compound & symmetry & functional & result & measured \\
\hline
La3RuC3 (lanthanum ruthenium carbide) & Cmcm & r²SCAN & mean interband ε″ (800–2500 nm) 20 & - \\
SrMg5Pd2 intermetallic & Immm & r²SCAN & absolute value of eQV_zz/h at the palladium nucleus 28.8 MHz; highest pure quadrupole resonance frequency of palladium 8.53 MHz & - \\
RbCaNpCl6 (rubidium calcium neptunium chloride) & P-31c & r²SCAN+rVV10 & magnetic moment 0.44 μB/atom & - \\
Mg3Pd3Zn2 intermetallic & Immm & r²SCAN & lightness in the CIE L*a*b* color space 87; a* 3; colour coordinate b* 11; C* (CIELAB color) 11 & - \\
CrMnFe2 & F-43m & r²SCAN + spin-orbit coupling & Cr orbital moment for magnetization along the a axis -0.017 μB; Mn orbital moment for magnetization along the a axis 0.006 μB & - \\
Sc4Pd3Ga16 intermetallic & P4/mmm & r²SCAN & Fermi-level density of states 0.23 per eV per atom & - \\
Bi4SeS2 & R-3m & r²SCAN+rVV10 & principal EFG component V_zz at the Se site 4.18 ×10²¹ V/m²; asymmetry parameter of the electric field gradient at Se 0.00; principal EFG component V_zz at the S site -3.77 ×10²¹ V/m²; asymmetry parameter of the electric field gradient at S 0.00; absolute value of eQV_zz/h at the sulfur nucleus 6.33 MHz; highest pure quadrupole resonance frequency of sulfur 3.17 MHz & - \\
Y6GaAs2 (yttrium gallium arsenide) & P-62m & r²SCAN+rVV10 & m(Ga) -0.09 μB & - \\
ScNiRuIn intermetallic & F-43m & r²SCAN & Fermi-level density of states 0.30 per eV per atom & - \\
CaLa5Zn6 intermetallic & Cmmm & r²SCAN & shear modulus 24.5 GPa; Young modulus 62.6 GPa; Poisson's ratio ν 0.28; mass per unit volume 5.96 g/cm^3; bulk modulus (K) 46.8 GPa; Ranganathan–Ostoja-Starzewski anisotropy index 0.57 & - \\
LaEuPt2 intermetallic & Amm2 & r²SCAN & electronic density of states N(E_F) with SO coupling 0.87 per eV per atom & - \\
Sr2Au3Ge (strontium gold germanide) & Pmm2 & r²SCAN & bare plasma frequency ω_pl 4.13 eV; rms band velocity at the Fermi level 6.86 ×10⁵ m/s; electrical resistivity times electron MFP 20.8 ×10⁻¹⁶ Ω m²; minimum plasma frequency 3.82 eV; ω_p,max 4.34 eV; ρ_0λ along the best axis 18.7 ×10⁻¹⁶ Ω m² & - \\
Lu5Au2Te2 (lutetium gold telluride) & Cmce & r²SCAN+rVV10 & volume 25.0 Å³/atom & volume = 25.13 Å³/atom (293 K, diffraction) \\
ZnMnF4 (zinc manganese fluoride) & P21/c & r²SCAN+U & bulk modulus divided by modulus of rigidity 3.12; P-wave velocity V_P 5.79 km/s; transverse elastic wave velocity v_t 2.75 km/s; average elastic wave velocity v_m 3.09 km/s; T_Debye 398 K; minimum lattice thermal conductivity κ_min 1.2 W/(m·K) & - \\
BiSb2Te4 & R-3m & r²SCAN+rVV10 & principal EFG component V_zz at the Bi site 4.07 ×10²¹ V/m²; asymmetry parameter of the electric field gradient at Bi 0.00; absolute value of eQV_zz/h at the bismuth nucleus 41.6 MHz; highest pure quadrupole resonance frequency of bismuth 6.93 MHz; principal EFG component V_zz at the Sb site -6.66 ×10²¹ V/m²; asymmetry parameter of the electric field gradient at Sb 0.00 & - \\
ordered Hg0.5Cd0.5Te & Pnma & r²SCAN+rVV10 shifted to the HSE06 gap & static refractive index n(0) 2.77; high-frequency dielectric constant 7.69; RI at 589 nm 3.31; birefringence Δn at long wavelengths 0.370; Δn(589 nm) 0.474; optical absorption edge at 1 μm⁻¹ (direct transitions only) 1.24 eV & - \\
Sc2Au8Ga intermetallic & Immm & r²SCAN & lightness in the CIE L*a*b* color space 83; a* 0.00; colour coordinate b* 8; C* (CIELAB color) 8 & - \\
YCu6Al5 & Fddd & r²SCAN & C_abs/V of a small sphere in water (400–700 nm) 12 μm²/μm³; C_abs/V of a small sphere in water (700–1350 nm) 4.1 μm²/μm³ & - \\
La2Ru2Ga2B (lanthanum ruthenium gallium boride) & C2/m & r²SCAN & shortest Ru–B distance 1.94 Å; shortest Ru–Ga distance 2.50 Å; shortest La–B distance 2.90 Å & - \\
Ag2PtBr8 (silver platinum bromide) & C2/m & r²SCAN+rVV10 & electron effective mass m* (in-plane) 1.1 m_e; density of states effective mass for electrons 3.6 m_e; 300 K effective density of conduction-band states N_C 1.7e+20 per cm³; energy separation to the next conduction band 0.34 eV; hole effective mass m_h* 2.7 m_e; m_h* (∥ layers) 2.8 m_e & - \\
Gd2PIBr & P3m1 & r²SCAN+rVV10 & magnetic moment 0.00 μB/atom & - \\
NiTe (nickel telluride) & R3m & r²SCAN & Ni 3d orbital occupancy per atom 8.9; occupied Ni 3d band centre relative to E_F -2.22 eV; Te 5s orbital occupancy per atom 1.8; occupied Te 5s band centre relative to E_F -12.30 eV; Te 5p orbital occupancy per atom 4.3; occupied Te 5p band centre relative to E_F -4.20 eV & - \\
PdAu14Ga intermetallic & Amm2 & r²SCAN & Ga 4p orbital occupancy per atom 2.3; occupied Ga 4p band centre relative to E_F -4.43 eV & - \\
Ca2Pd3GeSi4 & P-4m2 & r²SCAN & interband ε_2 at 3 eV 9.7; interband ε_2 at 5 eV 6.9 & - \\